DFT results

B32 LiCd, (111) surface, 15.5 Å film | PET-MAD-S 1.6 (machine-learned potential) | surface energy: 0.68 J/m²
AuIn4 (No. 68), (001) surface, 9.6 Å film | GGA-PBEsol | density of states within about 0.2 eV of the Fermi level: 0.367 states/eV per atom
ordered W0.5Mo0.5 (No. 65), (010) surface, 11.2 Å film | PW91 (remark: doubtful: it includes the strain energy of another functional's geometry) | surface energy: 2.94 J/m²
SrTiO3 (strontium titanate) (No. 6) | GGA-PBE | lattice constant a: 3.932 Å | lattice constant b: 3.932 Å | lattice constant c: 3.983 Å
CoB (Pnma) | GGA-PBEsol | lattice constant a: 5.078 Å | lattice constant b: 3.050 Å | lattice constant c: 3.884 Å; vs lab value: a = 5.25, b = 3.042, c = 3.956 Å (powder X-ray diffraction, on the paper's own axes)
monoclinic molybdenum ditelluride, ultrathin sheet, 1 layer | rev-vdW-DF2 | work function: 4.65 eV; vs lab value: MoTe2 (1T' (monoclinic), P21/m): work function 4.5 eV (film, UPS)
low cristobalite (silica) | LDA (remark: doubtful: it includes the strain energy of another functional's geometry) | formation energy: -3.03 eV per atom; vs lab value: formation enthalpy -909.5 kJ/mol (α-cristobalite, 298 K)
body-centered cubic tungsten | LDA | density of states within about 0.4 eV of the Fermi level: 0.498 states/eV per atom